Calculated properties

Sn2CuAu (P-3m1) / PBEsol / density of states within about 0.4 eV of the Fermi level 0.379 states/eV per atom
WSiC2 (P3m1) / WC / density of states within about 0.4 eV of the Fermi level 0.294 states/eV per atom
PdSbSe (P213), neutral N interstitial, 24-atom cell / PBEsol / density of states within about 0.4 eV of the Fermi level 0.415 states/eV per atom
MoO3S6W2 (No. 65) / PBEsol / density of states within about 0.4 eV of the Fermi level 0.310 states/eV per atom
MgMnMo2N4 (magnesium manganese molybdenum nitride) (No. 164), substitutional Cu impurity at the Mg site (Cu_Mg), 1 in every 4 substituted / PBEsol / density of states within about 0.4 eV of the Fermi level 0.283 states/eV per atom / spin polarisation near the Fermi level -4.93 % / largest spin moment on one atom 1.809 μB
B2 RuTi, neutral Ru monovacancy (V_Ru), calculated in a cell of 32 atoms / LDA / density of states within about 0.4 eV of the Fermi level 0.394 states/eV per atom
Li2AuGe (lithium gold germanide) (No. 216) / revTPSS (remark: doubtful: the k-mesh, or the interpolation on it, may be too coarse) / density of states within about 0.4 eV of the Fermi level 0.241 states/eV per atom
Hf3Ta2C5 (hafnium tantalum carbide) (No. 71), substitutional B impurity at the C site (B_C) (next to 2 Hf and 4 Ta), doped with 20% boron / WC / density of states within about 0.4 eV of the Fermi level 0.228 states/eV per atom
HfZr2TiN4 (hafnium zirconium titanium nitride) (No. 123), substitutional W impurity at the Zr site (W_Zr), doped with 25% tungsten / TPSS / density of states within about 0.4 eV of the Fermi level 0.367 states/eV per atom
C2Hf2NZr (No. 156), substitutional Sn impurity at the Hf site (Sn_Hf) (next to 6 C), 25% Sn doping, +2.4% biaxial strain in the (0001) plane / PBE / density of states within about 0.4 eV of the Fermi level 0.226 states/eV per atom
S2Se2TaW (No. 156), neutral S monovacancy (V_S) (next to 3 W), calculated in a cell of 24 atoms / PBE+D3(BJ) / density of states within about 0.4 eV of the Fermi level 0.409 states/eV per atom
LiInNb2N4 (lithium indium niobium nitride) (No. 22) / WC / density of states within about 0.4 eV of the Fermi level 0.307 states/eV per atom
TaSi3C2Ge2 (Cm), Al substituting for Si (site 1 of 3), 1 in 9 / PBEsol / density of states within about 0.4 eV of the Fermi level 0.215 states/eV per atom
epsilon-Fe2N-type ditungsten carbide, substitutional Cl impurity at the C site (Cl_C) (site 1 of 2), 1 in every 9 substituted / PBEsol / density of states within about 0.4 eV of the Fermi level 0.567 states/eV per atom
nonacobalt octasulfide (Co9S8) (No. 139), substitutional O impurity at the S site (O_S) (5-fold site), 1 in every 16 substituted / PBEsol / density of states within about 0.4 eV of the Fermi level 0.455 states/eV per atom
tetragonal CuMnAs (P4/nmm) / PBE / density of states within about 0.4 eV of the Fermi level 0.378 states/eV per atom / largest spin moment on one atom 3.407 μB [experimental value: CuMnAs (tetragonal Cu2Sb type, P4/nmm): ordered moment = 3.6 μB (film, for Mn, 300 K, neutron diffraction)]
AlCTi2 MAX phase (No. 194), substitutional P impurity at the C site (P_C), 1 in every 8 substituted / LDA / density of states within about 0.4 eV of the Fermi level 0.433 states/eV per atom
gold (Au), In at a substitutional site (In_Au), doped with 6.25% indium / WC (remark: doubtful: the k-mesh, or the interpolation on it, may be too coarse) / density of states within about 0.4 eV of the Fermi level 0.292 states/eV per atom
ScTiN2 (scandium titanium nitride) (No. 123) / PBEsol / density of states within about 0.4 eV of the Fermi level 0.287 states/eV per atom
C3Ge3Si5Sn (No. 8) / GFN1-xTB (tight binding) / density of states within about 0.4 eV of the Fermi level 0.117 states/eV per atom / energy of mixing from SnSi5Ge6 and SnSi5C6 in the Cm structure 166.9 meV/atom
CoAl (P4/mmm), under -2% of biaxial strain in the (001) plane / PBEsol / density of states within about 0.4 eV of the Fermi level 0.441 states/eV per atom
AlMo3C2N2 (P-3m1) / r²SCAN / density of states within about 0.4 eV of the Fermi level 0.203 states/eV per atom
ordered Hf0.5Ti0.5Se2 (No. 164), substitutional Sb impurity at the Ti site (Sb_Ti), 1 in every 4 substituted / r²SCAN / density of states within about 0.4 eV of the Fermi level 0.173 states/eV per atom
fcc Ir (Fm-3m) / PBE / density of states within about 0.4 eV of the Fermi level 0.932 states/eV per atom
Ag-Cu-Al compound Ag4Cu3Al (No. 25), substitutional Cd impurity at the Ag site (Cd_Ag) (next to 10 Ag and 2 Cu), doped with 25% cadmium / LDA (VWN) / density of states within about 0.4 eV of the Fermi level 0.309 states/eV per atom
NaCuAs (sodium copper arsenide) (No. 194), neutral Cu-on-Na antisite defect (Cu_Na), calculated in a cell of 24 atoms / PBE / density of states within about 0.4 eV of the Fermi level 0.535 states/eV per atom
orthorhombic platinum silicide (No. 62), substitutional Ge impurity at the Si site (Ge_Si), doped with 25% germanium / PBEsol / density of states within about 0.4 eV of the Fermi level 0.250 states/eV per atom
Sn5C3 (P-43m) / r²SCAN / density of states within about 0.4 eV of the Fermi level 0.226 states/eV per atom
NbMoS2Se2 (P-6m2), neutral S-on-Se antisite, 24-atom cell / GFN1-xTB (tight binding) (remark: doubtful: it relaxed to a cell whose proportions differ from the given one's by over 8%) / density of states within about 0.4 eV of the Fermi level 0.637 states/eV per atom
C15 Cr2Nb (No. 227), substitutional Ta impurity at the Nb site (Ta_Nb), doped with 25% tantalum / SCAN (remark: doubtful) / density of states within about 0.4 eV of the Fermi level 0.913 states/eV per atom
VW2N3 (vanadium tungsten nitride) (No. 38), substitutional Sn impurity at the W site (Sn_W) (site 1 of 2), doped with 25% tin / r2SCAN+SOC (remark: doubtful: the average over energy may be far from the value at the Fermi level itself, and can even change the other way) / density of states within about 0.4 eV of the Fermi level 0.400 states/eV per atom
As3Nb2PTa2 (No. 1) / PBE / density of states within about 0.4 eV of the Fermi level 0.232 states/eV per atom / energy of mixing from Nb4As3P and Ta4As3P in the C2 structure -2.367 meV/atom